r2SCAN predicts that Be$_2$GeSiN$_4$ (space group #121) has a cell volume per atom of 8.7 Å^3/atom.
r2SCAN gives Tl3HgO4 (space group Pm-3m) a cell volume per atom of 15.7 Å^3/atom.
r2SCAN predicts that HfP2O6 (space group Pa-3) has a cell volume per atom of 15.1 Å^3/atom.
r2SCAN+U gives BaMoO$_3$ (space group #123) a cell volume per atom of 13.6 Å^3/atom.
r2SCAN+U predicts that MgNiP$_2$O$_7$ (space group #1) has a cell volume per atom of 10.7 Å^3/atom.
LDA gives InGeTe$_2$ (space group #166) a cell volume per atom of 26.7 Å^3/atom.
r2SCAN gives Ca$_2$AgI$_5$ (space group #12) a cell volume per atom of 40.6 Å^3/atom.
r2SCAN predicts that AgGaSi$_2$AsP$_3$ (space group #1) has a cell volume per atom of 20.1 Å^3/atom.
r2SCAN predicts that ScHfN2 (space group Pmmn) has a cell volume per atom of 11.4 Å^3/atom.
LDA gives InBi2 (space group P-3m1) a cell volume per atom of 30.2 Å^3/atom.
r2SCAN gives CdCs6GeSb4 (space group P2_1/m) a cell volume per atom of 50.0 Å^3/atom.
r2SCAN+rVV10 gives LiMgGa$_2$AlTe$_4$ (space group #14) a cell volume per atom of 29.9 Å^3/atom.
r2SCAN gives BaNb$_3$O$_6$ (space group #189) a cell volume per atom of 15.2 Å^3/atom. As measured, BaNb3O6 (R3m) has a volume of 13.19 Å³/atom (diffraction).
r2SCAN gives NiO$_2$ (space group #58) a cell volume per atom of 8.5 Å^3/atom.
PBEsol predicts that CaSc$_4$B$_4$ON$_2$ (space group #164) has a cell volume per atom of 10.9 Å^3/atom.
r2SCAN+rVV10 gives KNbS$_2$ (space group #160) a cell volume per atom of 19.9 Å^3/atom. Experiment gives KNbS2 (P63/mmc) a volume of 19.65 Å³/atom (diffraction).